r2SCAN gives o-MAX AlC2Mo2Ti an enthalpy of formation of -0.52 eV/atom. r2SCAN+rVV10 predicts that TlCu3O2 (P-3m1) has an enthalpy of formation of -0.51 eV/atom. r2SCAN gives La3InO6 (R-3) an enthalpy of formation of -3.21 eV/atom. r2SCAN+rVV10 gives SnCl2F2 (I4/mmm) an enthalpy of formation of -1.95 eV/atom. r2SCAN gives AsO4Tl3 (P63) an enthalpy of formation of -1.19 eV/atom. r2SCAN predicts that MgS (P63/mmc) has an enthalpy of formation of -1.63 eV/atom. Experiment gives MgS (Fm-3m) a formation enthalpy of -333 kJ/mol. r2SCAN predicts that Nb3Sb4Te3 (Im-3m) has an enthalpy of formation of -0.32 eV/atom. r2SCAN gives Ba2MgSn2 (Cmcm) an enthalpy of formation of -0.74 eV/atom. r2SCAN gives La2LiRh2 (P4/mbm) an enthalpy of formation of -0.54 eV/atom. r2SCAN gives Na2O6SiTe (P-1) an enthalpy of formation of -1.95 eV/atom. r2SCAN+rVV10 gives P4RuSi4 (P1) an enthalpy of formation of -0.42 eV/atom. r2SCAN+rVV10 predicts that tetragonal O3PbTi (P4mm) has an enthalpy of formation of -2.60 eV/atom. Experimentally, it has a formation enthalpy of -1194 kJ/mol (298 K, Kubaschewski's thermochemical tables). r2SCAN+U gives Ca2Ni2O5 (C2) an enthalpy of formation of -1.86 eV/atom. PBEsol predicts that AuPtZr (Pnma) has an enthalpy of formation of -0.90 eV/atom. r2SCAN predicts that LaMg2Sc (Fm-3m) has an enthalpy of formation of -0.07 eV/atom. r2SCAN gives InPd2Ti2 (P4/mbm) an enthalpy of formation of -0.54 eV/atom. r2SCAN gives B6Cd2Hf5Sn3 (P3m1) an enthalpy of formation of -0.66 eV/atom. r2SCAN predicts that Ba2H7Mn (Imm2) has an enthalpy of formation of -0.42 eV/atom. PBEsol predicts that B2Fe2Sm (Fddd) has an enthalpy of formation of -0.39 eV/atom. r2SCAN+rVV10 gives FHfN (R-3m) an enthalpy of formation of -2.86 eV/atom. PBE gives CsFe2P2 (I4/mmm) (no spin) an enthalpy of formation of -0.52 eV/atom. r2SCAN predicts that MoPTc (P-62m) has an enthalpy of formation of -0.41 eV/atom. r2SCAN predicts that As5GeTcW3 (Cm) has an enthalpy of formation of -0.15 eV/atom. r2SCAN gives Na3AlH6 (P21/c) an enthalpy of formation of -0.27 eV/atom. Experimentally, it has a formation enthalpy of -238 kJ/mol. r2SCAN gives α-AlNaO2 an enthalpy of formation of -2.79 eV/atom. In experiments on AlNaO2 (Pna21), the formation enthalpy is -1133 kJ/mol (298 K). r2SCAN+U predicts that FeO6SnSr2 (P4/mmm) has an enthalpy of formation of -2.36 eV/atom. r2SCAN gives AlF6Na3 (P21/c) an enthalpy of formation of -3.40 eV/atom. Experimentally, it has a formation enthalpy of -3305.4 kJ/mol (298 K). r2SCAN+rVV10 gives AcBeGe (P63/mmc) an enthalpy of formation of -0.61 eV/atom. r2SCAN predicts that alpha-CdO4U has an enthalpy of formation of -2.64 eV/atom. r2SCAN+rVV10 predicts that BiIO (R-3m) (without spin polarization) has an enthalpy of formation of -0.97 eV/atom. r2SCAN+rVV10 predicts that orthorhombic InO4V has an enthalpy of formation of -2.31 eV/atom. PBE gives CdTi (P4/nmm) an enthalpy of formation of -0.06 eV/atom.